First-principles data

Formula  Symmetry  Case  measured  Theory  V/N [Å^3/atom]
tetragonal Ba2SrTi3O9  P4mm, tetragonal  -  -  revPBE  13.4
tetragonal Sr2HfTiO6  P4mm, tetragonal  under biaxial strain of +4.5% in the (001) plane  -  PBEsol  13.8
hexagonal SnGe3  P63mc, hexagonal  -  -  GFN1-xTB (tight binding)  26.1
IrMoO5  Amm2  -  -  PBEsol  12.9
monoclinic Mg4HfZrO8  C2/m, monoclinic  -  -  MACE-MPA-0 (machine-learned potential)  12.1
monoclinic SbCrF7  P21/m, monoclinic  -  -  PBE+U  14.0
orthorhombic In3BP2As2  Pmm2, orthorhombic  -  -  LAK  23.8
monoclinic Ge2SSe  P21/m, monoclinic  -  -  rev-vdW-DF2  22.2
orthorhombic Cd2Hg2SeTe3  Pmm2, orthorhombic  -  -  SevenNet-0 (machine-learned potential)  35.1
hexagonal WNbAlN3  P-6, hexagonal  -  -  PET-OMAD-S (machine-learned potential)  10.6
monoclinic HfZrO4  Pc, monoclinic  under biaxial strain of -1.5% in the (001) plane  -  PET-OMat-S+D3(BJ) (machine-learned potential)  11.5
Y2ScInN4  I-4m2  +4.5% biaxial strain in the (001) plane  -  PBE  14.4
TiO2-II  -  under biaxial strain of -1.5% in the (001) plane  unstrained TiO2 (P42/mnm): volume 10.38 Å³/atom (diffraction)  PBEsol  10.0
rhombohedral PbGeSSe  R3m, rhombohedral  -  -  PET-OMAD-S (machine-learned potential)  23.6
Th2S3-type Ti2O3  Pnma  -  Ti2O3 (R-3c): volume 10.53 Å³/atom (diffraction)  SevenNet-0 (machine-learned potential)  9.2
orthorhombic GeSc2Se2Te2  Imm2, orthorhombic  -  -  PET-OMAD-S (machine-learned potential)  25.4